Simulation summary

DFT (r2SCAN) predicts that Mg₂Cd₆S₃Se₅ (space group Cm) (+2% (001) biaxial strain) has an orientationally averaged effective hole mass (harmonic average) of 0.424 m0, a ΔE vs. the undeformed cell of 4.306 meV atom⁻¹ and a ⟨σ∥⟩ (tension positive) of 1.365 GPa.
DFT (r2SCAN) predicts that Mg₃Zn₃S₅Te (space group P3m1) has a crystal density of 3.416 g/cm^3, an avg. NN distance rNN of 2.391 Å, an a of 4.001 Å, a lattice constant c of 19.53 Å and a ⟨d⟩ from the Mg site to its 4 NNs of 2.469 Å.
DFT-PBEsol gives Al₄Bi₂AsSb (space group P4̄2m) an orientationally averaged effective hole mass (harmonic average) of 0.066 m0, a Hill shear modulus of 27.38 GPa, an E_VRH of 69.80 GPa, an elastic modulus C11 of 76.68 GPa and an elastic modulus C12 of 39.50 GPa.
DFT-PBEsol predicts that MnFe (space group P4/nmm) has an a of 2.766 Å, a lattice constant c of 5.667 Å, a crystal density of 8.488 g/cm^3, an avg. NN distance rNN of 2.394 Å, a min. Fe–1NN distance of 2.408 Å and a largest Fe–ligand distance in the first coordination shell of 2.437 Å.
DFT (LDA) predicts that SnCdO₂ (space group P4/nmm) (at the lattice parameters of SnGeO₂) (remark: doubtful) has a DOS within ~0.2 eV of EF of 0.107 states/eV per atom.
SevenNet-l3i5 (machine-learned potential) gives Au₃Ag₅ (space group Pm) a mean atomic volume of 18.1 Å³ per atom.
DFT-PBE gives GeSi2N4 (space group Pm) (-1.5% biaxial strain in the (010) plane) a calculated Eg (direct) of 3.787 eV.
PBE0@PBE gives Mg₂ZnO₃ (space group Immm) a calculated electronic band gap of 5.50 eV.
DFT-PBE predicts that Ti₂CO₂ (space group I4̄m2) has a lowest optical-branch frequency at the BZ center (negative for an imaginary mode) of 157.3 cm⁻¹.
HSE06@PBE predicts that LiNbO₃ (space group C2/m) has a calculated electronic band gap of 5.61 eV. In the lab, LiNbO3 (R3c) shows a band gap of 3.88 eV (UV absorption edge).
HSEsol predicts that Li₈HfO₆ (space group R3̄) (+1.5% (0001) biaxial strain) has a calculated Eg (direct) of 7.176 eV.
DFT-PBE gives SnSi₃C₄ (space group Amm2) (+1.5% axial strain in the [001] direction) a ΔE vs. the undeformed cell of 2.060 meV atom⁻¹ and a σ (uniaxial, tension positive) of 3.844 GPa.
PW91 gives MnWF6 (space group R-3) (+1.6% biaxial strain in the (0001) plane) a DOS within ~0.2 eV of EF of 0.827 states/eV per atom, a spin polarization ratio near the Fermi energy of -100 % and a maximum local spin moment of 4.564 μB.
MS2 gives CaTi₂ZrO₆ (space group Fm3̄m) a DOS within ~0.2 eV of EF of 0.547 states/eV per atom.
DFT-PBEsol gives ilmenite-type CaSnO₃ (at 12 GPa) a mean atomic volume of 12.4 Å³ per atom. As measured, CaSnO3 (R-3) at ambient pressure has a volume of 13.29 Å³/atom (diffraction).
DFT-PBE gives NaLiTaNbO₆ (space group R3) (remark: doubtful) an orientationally averaged effective hole mass (harmonic average) of 2.393 m0.
rev-vdW-DF2 gives WMoSTe₃ (space group P3m1) (+1.2% (0001) biaxial strain) a perpendicular strain ε⊥ along the (0001) normal of -0.569 %.
PET-OMat-S (machine-learned potential) gives CaFeCoSb2 (space group I-4m2) (remark: not the ground state; without LO-TO splitting) a highest phonon wavenumber at q = 0 (without LO–TO splitting) of 262 cm⁻¹.
PBEsol+D3(BJ) gives InAl5N6 (space group Cm) (-0.5% uniaxial strain along [100]) an orientationally averaged effective hole mass (harmonic average) of 0.857 m0.
DFT-PBEsol predicts that Hf₅CuSn₃ (space group P6₃/mcm) (at 4 GPa) has a relative volume change of -2.884 %.
DFT (LDA) gives RbPbI₂Br (space group Pmmm) an orientationally averaged effective hole mass (harmonic average) of 0.337 m0.
MACE-MPA-0 (machine-learned potential) gives BaSrIn₂As₂ (space group Pm) an E_form of -0.69 eV/atom.
SevenNet-l3i5 (machine-learned potential) gives BaPbSn2O6 (space group Amm2) a lowest optical-branch frequency at the BZ center (negative for an imaginary mode) of -34.12 cm⁻¹.
HSE06@PBE gives cubic CsSnBr₃ (space group Pm3̄m) (-2% axial strain in the [110] direction) a calculated Eg (direct) of 1.178 eV.
optB88-vdW gives MgFBr (space group P63/mmc) (+2.4% uniaxial strain along [1-100]) a mean atomic volume of 24.1 Å³ per atom.
GFN1-xTB (tight binding) gives WMo₃S₈ (space group Pmm2) (+2.4% biaxial strain parallel to (010), zero out-of-plane strain) (remark: doubtful: it relaxed to a cell whose proportions differ from the given one's by over 8%) an orientationally averaged effective hole mass (harmonic average) of 0.903 m0, a ΔE vs. the undeformed cell of 12.34 meV atom⁻¹ and a ⟨σ∥⟩ (tension positive) of 4.476 GPa.
DFT-PBE gives Mn₆GaSn (space group P6̄m2) (remark: not the ground state) an a of 5.339 Å, a lattice constant c of 4.220 Å, a crystal density of 8.258 g/cm^3 and an avg. NN distance rNN of 2.519 Å.
DFT-PBEsol predicts that Mg₃Pd₃As₄ (space group P4̄3m) (under uniaxial strain of +1.6% in the [111] direction, other dimensions fixed) has an avg. NN distance rNN of 2.557 Å, a min. Mg–1NN distance of 2.786 Å and a largest Mg–ligand distance in the first coordination shell of 2.999 Å.
DFT-PBEsol gives InAl₃Sb₄ (space group Pmm2) (at the lattice parameters of GaAl₃Sb₄) an avg. NN distance rNN of 2.684 Å and a ⟨d⟩ from the In site to its 5 NNs of 2.849 Å.
DFT-PBE gives AuPdPtSn (space group F4̄3m) a mean atomic volume of 17.5 Å³ per atom.
DFT-PBE predicts that Al₅PAs₄ (space group R3m) (+3% (0001) biaxial strain) has a ΔE vs. the undeformed cell of 19.10 meV atom⁻¹ and a ⟨σ∥⟩ (tension positive) of 4.271 GPa.
LAK predicts that CsRbPb₂Br₆ (space group P4/mmm) has an E_form of -1.62 eV/atom.